Simulation summary

compound	symmetry	case	method	calculated min. direct gap [eV]	experiment
Tl2RbBiI6	#225	lattice fixed to that of Cs2RbBiI6	PBE0	4.104	-
GaNbO4	C2/m	-	HSE06@PBE	5.843	-
GaAlAs2	R3m	-0.8% biaxial strain in the (0001) plane	PBEsol	0.988	-
SiO2	Pna21	+0.8% uniaxial strain along [001]	HSE06@PBE	7.526	unstrained SiO2 (P42/mnm): optical gap = 8.75 eV (single crystal, 290 K, optical absorption threshold)